{"compound": "Mg₂O₁₀Sn₃Ti", "space_group": "#8", "method": "DFT-LDA", "remark": "doubtful", "orientationally averaged effective hole mass (harmonic average) [m₀]": 2.857}
{"compound": "Ni₇Ru", "space_group": "#225", "method": "DFT (PBEsol)", "formation energy per atom [eV/atom]": 0.1}
{"compound": "Pt3NiAl4", "space_group": "R3", "system": "+1% biaxial strain in the (0001) plane", "method": "DFT (PBEsol)", "cell volume per atom [Å³/atom]": 14}
{"compound": "Ga5AlN6", "space_group": "R3", "method": "DFT (r2SCAN)", "unit-cell edge length a [Å]": 5.497, "lattice constant c [Å]": 15.48, "volumetric mass density [g/cm^3]": 5.651, "average nearest-neighbor distance ⟨dNN⟩ [Å]": 1.923, "shortest Al–X distance (X in the first shell) [Å]": 1.890, "distance from aluminum to the furthest atom in its first coordination sphere [Å]": 1.901}
{"compound": "HfO₈Zr₃", "space_group": "#12", "method": "DFT (PBEsol)", "computed band gap [eV]": 3.4}
{"compound": "MoN₂W", "space_group": "#164", "system": "uniaxial strain ∥ [0001]: +1.5%", "method": "DFT (r2SCAN)", "computed band gap [eV]": 0.0}
{"compound": "Hf₃NbO₈", "space_group": "#38", "method": "DFT (PBEsol)", "cell volume per atom [Å³/atom]": 11}
{"compound": "GeTiO3", "space_group": "P4mm", "method": "mBJ", "orientationally averaged effective hole mass (harmonic average) [m₀]": 0.730}
{"compound": "MnCoNi2", "space_group": "Pmmm", "method": "DFT (PBEsol)", "near-Fermi-level density of states (DOS, window half-width ≈ 0.4 eV) [states/eV per atom]": 1.228, "largest local magnetic moment (spin contribution) [Bohr magnetons]": 2.801}
{"compound": "C15 MgZn2", "space_group": "Fd-3m", "system": "-2% biaxial strain in the (001) plane", "method": "DFT (PBEsol)", "near-Fermi-level density of states (DOS, window half-width ≈ 0.2 eV) [states/eV per atom]": 0.234, "average in-plane normal stress (+ tensile, − compressive) [GPa]": -3.237}
{"compound": "MoSe₄W", "space_group": "#187", "system": "(0001) biaxial strain, ε∥ = +1.5%, ε⊥ = 0", "method": "PBE+D3(BJ)", "remark": "without LO-TO splitting", "maximum zone-center phonon frequency (no LO-TO splitting) [cm-1]": 344}
{"compound": "CoNiOsSi₆", "space_group": "#44", "method": "MS2", "near-Fermi-level density of states (DOS, window half-width ≈ 0.2 eV) [states/eV per atom]": 0.330}
{"compound": "CdHgS₄Zn₂", "space_group": "#8", "system": "(100) biaxial strain, ε∥ = -3%, ε⊥ = 0", "method": "PET-MAD-S 1.6 (machine-learned potential)", "ΔE vs. the undeformed cell [meV atom⁻¹]": 18.49, "average in-plane normal stress (+ tensile, − compressive) [GPa]": -4.641}
{"compound": "Al₂GePt₉", "space_group": "#164", "method": "SevenNet-l3i5 (machine-learned potential)", "cell volume per atom [Å³/atom]": 15}
{"compound": "VMo2As", "space_group": "I-42m", "method": "DFT (PBE)", "cell volume per atom [Å³/atom]": 15}
{"compound": "GaLuSn", "space_group": "#74", "system": "at 4.5 GPa", "method": "DFT (PBE)", "distance from tin to the furthest atom in its first coordination sphere [Å]": 3.421, "ΔV/V0 [%]": -7.299}
{"compound": "O₅TiW", "space_group": "#107", "method": "PET-OMat-S+D3(BJ) (machine-learned potential)", "cell volume per atom [Å³/atom]": 18}
{"compound": "InN", "space_group": "#194", "method": "PET-OMAD-S (machine-learned potential)", "cell volume per atom [Å³/atom]": 13, "experiment": "InN (P63mc): volume 15.39 Å³/atom (diffraction)"}
{"compound": "AlGaP₂", "space_group": "#156", "method": "DFT (r2SCAN)", "me* [m₀]": 0.29}
{"compound": "GeIrMoSi", "space_group": "#25", "method": "PET-OMat-S (machine-learned potential)", "formation energy per atom [eV/atom]": -0.2}
{"compound": "MnRuAs", "space_group": "P-62m", "system": "at 1.5 GPa", "method": "DFT (PBEsol)", "cell volume per atom [Å³/atom]": 14, "experiment": "MnRuAs (P-62m) at ambient pressure: volume 14.76 Å³/atom (diffraction)"}
{"compound": "B₄Mn₃W₃", "space_group": "#38", "system": "uniaxial strain ∥ [001]: +2%", "method": "optB86b-vdW", "net magnetization [Bohr magnetons per atom]": 0.5}
{"compound": "Al₄Ba", "space_group": "#139", "method": "r2SCAN+D3(BJ)", "cell volume per atom [Å³/atom]": 23}
{"compound": "cristobalite-type BO₄P", "space_group": "#82", "method": "DFT (r2SCAN)", "remark": "doubtful", "shortest P–X distance (X in the first shell) [Å]": 1.527, "distance from phosphorus to the furthest atom in its first coordination sphere [Å]": 1.527}